{"formula": "intermetallic RuCo₄", "sg": "I4/mmm", "case": "at 3 GPa", "xc": "PET-OMat-S (machine-learned potential)", "mean atomic volume [Å3/atom]": 11.3}
{"formula": "tantalum vanadium selenide TaVSe₅", "sg": "I4mm", "case": "at 3 GPa", "xc": "CHGNet 0.3.0 (machine-learned potential)", "mean atomic volume [Å3/atom]": 34.9}
{"formula": "Ga2AlAs3", "sg": "P3m1", "xc": "LDA", "mean atomic volume [Å3/atom]": 22.2}
{"formula": "ordered Mg₀.₇₅Zn₀.₂₅O", "sg": "P4/mmm", "case": "at 20 GPa", "xc": "GGA-PBEsol", "mean atomic volume [Å3/atom]": 8.6}
{"formula": "pyrite-type CdSe₂", "xc": "GGA-PBE", "mean atomic volume [Å3/atom]": 25.6}
{"formula": "ordered Sn₀.₂Si₀.₈C", "sg": "I-4m2", "xc": "r²SCAN", "mean atomic volume [Å3/atom]": 11.3}
{"formula": "iron silicide Fe₂Si", "sg": "P6₃/mmc", "xc": "GGA-PBEsol", "mean atomic volume [Å3/atom]": 10.8}
{"formula": "ordered YIn₀.₅Ga₀.₅O₃", "sg": "P-6m2", "xc": "PET-OMAD-S (machine-learned potential)", "mean atomic volume [Å3/atom]": 13.2}
{"formula": "paraelectric LiNbO₃", "case": "+0.5% biaxial strain in the (11-20) plane", "xc": "GGA-PBE", "mean atomic volume [Å3/atom]": 10.9, "experimental value": "unstrained LiNbO3 (R-3c): volume = 10.29 Å³/atom (diffraction)"}
{"formula": "ordered BaZr₀.₅Ti₀.₅O₃", "sg": "P4/mmm", "case": "+1.5% uniaxial strain along [001]", "xc": "LDA", "mean atomic volume [Å3/atom]": 13.5}
{"formula": "strontium zinc vanadium fluoride SrZnVF₇", "sg": "C2", "xc": "PBE+U", "mean atomic volume [Å3/atom]": 13.6}
{"formula": "rock-salt GaP", "sg": "Fm-3m", "xc": "SevenNet-l3i5 (machine-learned potential)", "mean atomic volume [Å3/atom]": 16.6, "experimental value": "GaP (F-43m): volume = 20.24 Å³/atom (diffraction)"}